orthorhombic Y2TaN3O in Immm by SevenNet-0 (machine-learned potential) => formation energy -1.76 eV/atom
monoclinic Li2GeSe3 in Cm by DFT-PBEsol (remark: without LO-TO splitting) => highest zone-center phonon frequency 467 cm-1
trigonal MgPb3Sn2Te6 in P3m1 by DFT-PBEsol (remark: without LO-TO splitting) => highest zone-center phonon frequency 200 cm-1
orthorhombic C5H6IN3O2 in P212121, 0.5 GPa by HSE06+D3(BJ) => volume 11.7 Å³/atom; vs experimental value: C5H6IN3O2 (P212121) at ambient pressure: volume = 12.28 Å³/atom (173 K, diffraction)